According to DFT (PBEsol), tetragonal ZrVAu (P4/nmm) (2.5 GPa) has a volume of 17 Å³ per atom.
At the PET-MAD-S 1.6 (machine-learned potential) level, Ga3B2As4Sb (R3m) shows a volume of 20 Å³ per atom.
At the PET-MAD-S 1.6 (machine-learned potential) level, triclinic LiNbO3 (P-1) shows a volume of 12 Å³ per atom. Measurements on LiNbO3 (R3c) find a volume of 10.63 Å³/atom (293 K, diffraction).
According to DFT (PBEsol), InSnI2Br (Cm) has a volume of 38 Å³ per atom.